First-principles data

When NaHgPbSb (No. 216) is calculated with vdW-DF3-opt2, the bulk modulus B is 36 GPa. When Si on the In site (site 2 of 5) in In₅GaSe₆ (No. 156) (1 in 20) is calculated with r²SCAN+rVV10, the energy of substitution is 1.99 eV. We ran WC on the WMn₂Si (1 1 0) surface (No. 225) (4.1 Å film) and found that its magnetic moment is 0.58 μB/atom. We ran r2SCAN on the Sr₂SbBr (1 1 0) surface (No. 141) (9.2 Å film) and found that its conduction band minimum below the vacuum level is 2.43 eV. We ran rev-vdW-DF2 on ditantalum silicide (No. 62) and found that its density of states within about 0.4 eV of the Fermi energy is 0.364 states/eV per atom. We ran HSE06 on Cu substituting for Zn (site 2 of 4) in Cd4Zn4S3Se5 (P3m1) (1 in 12) and found that its computed HOMO-LUMO energy gap ΔEHL is 0.000 eV. When the Sc₅As₄Se (0 1 0) surface (No. 71) (8.1 Å film) is calculated with rev-vdW-DF2 (remark: doubtful: it includes the strain energy of another functional's geometry), the surface energy γ is 0.85 J/m². In the lab, PbO (tetragonal alpha-PbO (litharge), P4/nmm) shows a band gap of 1.8 eV (single crystal, reflectivity). We ran r²SCAN+rVV10 on PbO (P212121) and found that its computed VBM–CBM gap is 2.15 eV. We ran HSE06 on the Hf₄Se (1 0 0) surface (No. 122) (8.2 Å film) and found that its density of states within about 0.2 eV of the Fermi energy is 0.856 states/eV per atom. We ran HSE06 on the (11-20) surface of MgTi5 (P-6m2) (5.8 Å film) (remark: doubtful: it includes the strain energy of another functional's geometry) and found that its surface energy γ is 1.76 J/m². When the Y₃Se₂ (101̄1) surface (No. 167) (14.2 Å film) is calculated with HSE06, the work function φ is 3.03 eV. When KNaCuS₂ (No. 36) is calculated with HSE06, the computed VBM–CBM gap is 0.00 eV. When the Ni₃Cu₂Al₅ (1 0 0) surface (No. 65) (4.1 Å film) is calculated with r2SCAN, the density of states within about 0.2 eV of the Fermi energy is 0.396 states/eV per atom. We ran LDA on a neutral B-on-Al antisite (site 1 of 2) in InAl₂B₂As₅ (No. 1) (30-atom cell, from the pure elements) (remark: doubtful: it includes the strain energy of another functional's geometry) and found that its E_f is 1.81 eV. We ran PBEsol+U on LiAg₃Cl₄ (No. 121) and found that its computed VBM–CBM gap is 1.80 eV. We ran HISS+SOC on a slab model of the (100) surface of AuIn₃ (about 10 Å thick, with Ag for the outermost In) (remark: doubtful: the cells may differ in a second way, such as a distortion that only some of them made, so their differences needn't come from the stated change) and found that its density of states within about 0.2 eV of the Fermi energy is 0.405 states/eV per atom. When the MgLaPdSi₂ (1 0 0) surface (No. 119) (10.4 Å film) is calculated with r2SCAN, the density of states within about 0.2 eV of the Fermi energy is 0.369 states/eV per atom. When S on the Se site in SrFe₂OSe₂ (No. 59) (1 in 8) is calculated with r²SCAN+rVV10 (remark: not the ground state), the total magnetization of the cell is 32 Bohr magnetons and the maximum atom-resolved spin moment is 3.358 Bohr magnetons. We ran HSE12s on a slab model of the (111) surface of La₆CSb₂ (about 12 Å thick (on the ordered crystal's own axes), with Gd for the outermost La) and found that its magnetic moment is 2.59 μB/atom. When the NbVB (1 0 0) surface (No. 139) (4.9 Å film) is calculated with r²SCAN+D3(BJ), the density of states within about 0.2 eV of the Fermi energy is 0.967 states/eV per atom. When HfZrCrMn₃ (No. 160) is calculated with PBEsol+DMFT, the highest long-lived on-site d-electron moment in the paramagnetic (PM) phase is 0.716 Bohr magnetons, the largest instantaneous d-shell moment m_inst is 2.154 Bohr magnetons and the quasi-particle mass in units of the bare band mass is 1.669. When graphite (C) (P63/mmc) is calculated with r²SCAN+rVV10 (remark: doubtful), the optical extinction coefficient at a wavelength of 193 nm is 0.668. We ran BEEF-vdW on a neutral Nb-site vacancy in Nb₆MoSn (No. 200) (32-atom cell) and found that its density of states within about 0.4 eV of the Fermi energy is 0.885 states/eV per atom. When Ca2AgPdZn (C2/c) is calculated with r²SCAN+SOC, the density of states within about 0.4 eV of the Fermi energy is 0.475 states/eV per atom.